First-principles data

## (110)-oriented TaTiRu2 surface (space group P4/mmm), slab thickness = 6.6 Å
DFT (PBE) results
mean distance to the closest neighbouring atom: 2.655 Å
geometric slab thickness excluding atomic radii: 4.486 Å
smallest interatomic separation: 2.603 Å

## ordered HfGe0.5Si0.5O4 (space group I-4)
DFT (PBEsol) results
cell parameter a: 4.779 Å
lattice constant c: 10.40 Å

## HfSnS4, (110)-oriented slab, thickness ≈ 8 Å, indexed as {100} in the underlying cubic cell, O substituted for the outermost S
DFT (PBEsol) results
mean distance to the closest neighbouring atom: 2.316 Å
thickness d from the bottommost to the topmost atom: 6.003 Å
substituent–host NN distance in the slab: 1.890 Å

## (110)-oriented TiGeSi surface (space group F222), slab thickness = 8.5 Å
DFT (PBE) results
density of states N(E) averaged over approximately EF ± 0.2 eV: 0.548 states/eV per atom

## IrRu (space group R-3m)
WC results
density of states N(E) averaged over approximately EF ± 0.4 eV: 0.916 states/eV per atom

## InS (space group P63/mmc), ultrathin sheet, number of layers: 2
PET-OMAD-S+D3(BJ) (machine-learned potential) results
cleaving energy: 0.48 J m-2

## Cu3Au-type HfIr3, neutral Hf vacancy defect, supercell size: 32 atoms
DFT-LDA results
density of states N(E) averaged over approximately EF ± 0.4 eV: 0.891 states/eV per atom

## ordered Hf0.5Zr0.5O2 (space group P-4m2), neutral O vacancy defect (next to 2 Hf), supercell size: 24 atoms
HSE06@PBE results
calculated largest spacing between adjacent energy levels near the Fermi level: 3.679 eV
calculated ε(lowest unoccupied) − ε(highest occupied): 2.174 eV

## (100)-oriented Bi2Se3 surface (space group Pnma), slab thickness = 5.8 Å
DFT-LDA results
ionisation energy: 5.58 eV

## HfO2 (space group P42/nmc), (100) surface, 3.5 Å film
DFT (PBE) results
ionisation energy: 6.25 eV

## (10-10)-oriented Re2N surface (space group P63/mmc), slab thickness = 4.9 Å
DFT (PBEsol) results
density of states N(E) averaged over approximately EF ± 0.2 eV: 0.561 states/eV per atom

## (110)-oriented TiMo surface (space group C2/m), slab thickness = 9.8 Å
PET-OMat-S (machine-learned potential) results
surface energy: 2.26 J m-2

## stishovite (SiO2) (space group P42/mnm), (100) surface, 12.6 Å film
DFT-LDA results
calculated Eg: 4.57 eV
lab value: bulk SiO2 (P42/mnm): optical gap 8.75 eV (single crystal, 290 K, optical absorption threshold)

## ordered Na0.75Li0.25H (space group Pm-3m)
DFT (PBE) results
formation enthalpy: -0.21 eV per atom

## (100)-oriented Ta2TiC3 surface (space group C2/m), slab thickness = 6.6 Å
DFT (PBEsol) results
workfunction: 3.61 eV

## YScSi2O7 (space group C2/m), neutral O vacancy defect (site 5 of 5), 44-atom simulation cell, with respect to the elemental phases
r2SCAN meta-GGA results
formation enthalpy: 6.23 eV

## SiGe (space group P-6m2), (11-20) surface, 5.9 Å film, hydrogen-capped
PBEsol0 results
electron affinity (EA): 2.55 eV

## Cs2MnHgF6 (space group Fm-3m)
DFT (PBEsol) results
remark: doubtful
longitudinal sound speed in the polycrystalline material: 2.275 km/s
transverse sound velocity vt of the polycrystalline aggregate: 1.075 km/s
elastic-constant Debye temperature TD: 132.1 K

## (110)-oriented Ni3Cu2Al5 surface (space group P4/mmm), slab thickness = 8.3 Å
WC results
remark: doubtful: it includes the strain energy of another functional's geometry
surface energy: 1.74 J m-2

## Pd6BiSb3Se4 (space group Cm)
RPBE results
cell volume per atom: 22.5 A^3/atom

## (001)-oriented InAlO3 surface (space group C2/m), slab thickness = 5.9 Å
PBE+D3(BJ) results
electron affinity (EA): 5.41 eV

## Cd6Se3TeS2 (space group Cm)
PET-OMAD-S (machine-learned potential) results
Hill shear modulus: 14.85 GPa
Hill-averaged Young's modulus: 40.69 GPa
maximum phonon frequency at Γ (simulation cell): 272.4 cm^-1
mixing energy relative to Cd2SeTe and Cd2SeS in the R3m structure: -0.490 meV/atom

## Si4CGe3 (space group R3m), P substituting for Si (next to 1 C), 1 in 16
r2SCAN meta-GGA results
cell parameter a: 3.758 Å
lattice constant c: 36.60 Å
average distance from the dopant site to its nearest neighbor: 1.848 Å
change in cell volume per atom: -0.194 %

## Ta3C2P (space group R32)
DFT (PBEsol) results
theoretical density: 12.89 g cm⁻³
mean distance to the closest neighbouring atom: 2.312 Å
cell parameter a: 5.442 Å
lattice constant c: 9.010 Å
average distance d_avg from P to the 6 nearest atoms: 2.396 Å
average distance d_avg from C to the 6 nearest atoms: 2.337 Å